Compound	Symmetry	Case	Theory	Result	experimental value
YBO$_2$Se	Cmc2$_1$, no. 36	Cl substituting for O (next to 2 B), site fraction 1/12	DFT-HSE06	calculated maximum bandgap in the neighbourhood of the Fermi energy 2.833 eV; calculated occupied-unoccupied gap 0.000 eV	undoped YBO2Se (Cmc21): band gap 3.45 eV (optical)
SrPt$_2$GaAl	I-4m2, no. 119	Ni substituting for Pt, site fraction 1/10	DFT-HSE06	substitutional energy 1.67 eV	-
Ge$_2$Sb$_4$STe$_7$	Cm, no. 8	neutral Sb-on-Ge antisite defect (6-fold site), pure-element reservoirs, 42-atom supercell	rVV10	defect formation enthalpy ΔH$_f$ 0.22 eV	-
(001)-oriented Pt$_4$NiCu$_4$ surface	I4/mmm, no. 139	3.7 Å thick film	DFT-PBEsol	work function φ 5.28 eV	-